Calculated properties

| compound | space group | case | lab value | theory | remark | result |
|---|---|---|---|---|---|---|
| FeAlGe | I4mm | - | - | PBEsol+DMFT | - | largest lasting moment of a d shell in the paramagnet 0.720 μB; largest instantaneous moment of a d shell 1.762 μB; mass enhancement of the quasiparticles 2.457 |
| NaTlIn2ICl3 | Pm | - | - | PBEsol | - | formation energy -1.01 eV/atom |
| Ca3SnO5 | I4/mcm | - | - | DD-PBE0 | - | calculated smallest direct gap 3.312 eV |
| tin selenide (SnSe) | I4/mmm | - | SnSe (Pnma): refractive index = 3.8 (at 589 nm) | OFR2 | doubtful | refractive index at 589 nm 4.668 |
| V-W-In compound V4WIn3 | P4/mmm | - | - | PBEsol | - | magnetic moment 0.11 μB/atom |
| neptunium triiodide (NpI3) | P6_3/m | - | - | MS0 | - | magnetic moment 1.00 μB/atom |
| Mn-Co-Pd-Ni compound MnCoPd2Ni8 | P-1 | +2.4% equibiaxial strain in (001) | - | HSE06 | - | magnetic moment 1.16 μB/atom |
| indium monosulfide (InS) | Pnnm | -1.5% axial strain in the [100] direction | InS (Pnnm): a = 4.443, b = 10.642, c = 3.94 Å (diffraction, on the paper's own axes); unstrained InS (Pnnm): density = 5.18 g/cm³ | HSE06 | - | lattice constant a 4.808 Å; lattice constant b 10.58 Å; lattice constant c 3.959 Å; density 4.844 g/cm³; mean distance to the nearest neighbour 2.516 Å; shortest distance from In to its first shell of neighbours 2.516 Å |
| Cd-Al compound Cd2Al | Immm | - | - | OFR2 | doubtful: it includes the strain energy of another functional's geometry | formation energy 0.12 eV/atom |
| hafnium indium carbide MAX phase | - | -1% axial strain in the [1-100] direction | - | r²SCAN | - | volume 17.4 Å³/atom |
| BaSrCrSnO6 | F-43m | - | - | HSE03 | - | magnetic moment 0.20 μB/atom |
| GeSn2Zn3O6 | P4mm | - | - | HSE06 | - | calculated band gap 2.26 eV |
| TiGaCl6 | R-3 | - | - | SevenNet-0 (machine-learned potential) | - | volume 23.8 Å³/atom |
| Ta-W compound Ta5W3 | R32 | uniaxially strained by +2% along [0001], zero transverse strain | - | PBEsol | - | density of states within about 0.2 eV of the Fermi level 1.104 states/eV per atom; energy relative to the unstrained cell 6.204 meV/atom; uniaxial stress, positive in tension 5.727 GPa |
| Ba2SnOS3 | Immm | - | - | WC | - | volume 23.8 Å³/atom |
| AuGaTeSe | P4mm | on the lattice of AuInTeSe | - | PBEsol | - | mean distance to the nearest neighbour 2.712 Å; mean distance from the Ga site to its 6 nearest neighbours 2.888 Å |